Simulation summary

formula	space group	case	functional	remark	volume per atom [A^3/atom]	experiment
Tl2AlF6	No. 12	-	SevenNet-0 (machine-learned potential)	doubtful: it relaxed to a cell whose proportions differ from the given one's by over 8%	16.7	-
Hf2Zr2S5Te3	No. 6	ε_[001] = -2.4%, uniaxial	r2SCAN+D3(BJ)	-	25.7	-
CV2	Pbcn	-	PBEsol	-	10.6	volume = 10.99 Å³/atom (diffraction)
LuGe (lutetium monogermanide)	No. 63	-	HSE06	-	21.3	-